Computed values

crystal, symmetry, system, functional, remark, result, measured
Zr6CuIn, Pm-3, -, HSE12, without LO-TO splitting, highest zone-center phonon 258 cm-1, -
Pt2NiGa, P4/mmm, -, PBEsol+SOC, -, magnetic moment 0.01 μB/atom, -
Ag2ZnSiO4, I-42m, -, BLYP, -, volume 13.8 Å³/atom, Ag2ZnSiO4 (Pc): volume = 12.98 Å³/atom (diffraction)
ordered Sc0.4In0.2Al0.4N, C2/m, -1% equibiaxial strain in (001), HISS, -, calculated band gap 3.69 eV, -
Pt2AgGa, Fmmm, -, PET-OMat-S (machine-learned potential), -, highest zone-centre vibration of the computed cell 194.5 cm⁻¹, -
RbZnI3, Cmc21, -, DFT (LDA), doubtful: it relaxed to a cell whose proportions differ from the given one's by over 8%, formation energy -1.29 eV/atom, -
MgSiPAs, I212121, -, CAM-B3LYP, -, calculated band gap 4.60 eV, -
Ti3InC, Cmmm, -, r²SCAN+D3(BJ), -, volume 15.5 Å³/atom, -